Formula & Symmetry & Case & experiment & Method & Remark & Result \\
\hline
GeO$_{6}$PbTi$_{2}$ & P4/mmm & - & - & MACE-MPA-0 (machine-learned potential) & - & elastic constant C$_{44}$ 70.30 GPa \\
Cr$_{2}$MoN$_{4}$Ta & Pmm2 & - & - & GGA-PBE & - & calculated VBM–CBM gap 0.00 eV \\
Ag$_{2}$CdSn & P3m1 & +3% biaxial strain in the (10-10) plane & - & GGA-PBE & - & lattice constant c 10.07 angstrom; calculated density 8.490 g/cm^3; average distance from each atom to its closest neighbor 2.962 angstrom; shortest Sn–X distance (X in the first shell) 3.099 angstrom; largest Sn–ligand distance in the first coordination shell 3.543 angstrom; lattice strain Δd/d$_{0}$ of the (10$\bar{1}$0) planes -4.469 % \\
hexagonal close-packed La & - & - & La (Fm-3m): volume 37.30 Å³/atom (diffraction) & GGA-PBE & - & volume per atom 39.5 Å3/atom \\
BaTl$_{2}$ & P6$_{3}$/mmc & +1% biaxial strain in the (0001) plane & - & GGA-PBE & doubtful & DOS within ~0.2 eV of E$_{F}$ 0.181 states/eV per atom \\
KS$_{2}$Sb & R$\bar{3}$m & - & - & GGA-PBE & - & elastic constant C$_{33}$ 65.30 GPa; elastic constant C$_{44}$ 24.21 GPa; Hill-averaged Poisson ratio 0.249; longitudinal wave velocity of the polycrystalline aggregate 4.514 km/s; polycrystalline shear wave velocity 2.610 km/s; elastic Debye temperature θ$_{D}$ 288.8 K \\
B$_{2}$MnMo & I4$_{1}$md & - & - & LDA & - & magnetic moment 0.42 μB/atom \\
F$_{6}$NaSb & Fm$\bar{3}$m & - & - & PET-OMAD-S (machine-learned potential) & - & Hill shear modulus 8.98 GPa; isotropic Young's modulus in the Voigt–Reuss–Hill (VRH) scheme 23.47 GPa; elastic constant C$_{11}$ 50.42 GPa; elastic constant C$_{12}$ 5.17 GPa; elastic constant C$_{44}$ 4.28 GPa; Hill-averaged Poisson ratio 0.307 \\
Pb2SbAuTe5 & P3m1 & - & - & SCAN & doubtful: it includes the strain energy of another functional's geometry & formation energy from the elements -0.16 eV atom⁻¹ \\
ordered Sn$_{0.5}$Si$_{2}$Ge$_{1.5}$C & Cm & - & - & SevenNet-l3i5 (machine-learned potential) & - & bulk modulus B 97 GPa \\
FeMnNi$_{6}$ & P4/mmm & +2.4% biaxial strain in the (001) plane & - & MEAM (force field) & - & volume per atom 11.5 Å3/atom \\
CdCuSSe & R3m & - & - & r²SCAN & - & DOS within ~0.4 eV of E$_{F}$ 0.538 states/eV per atom \\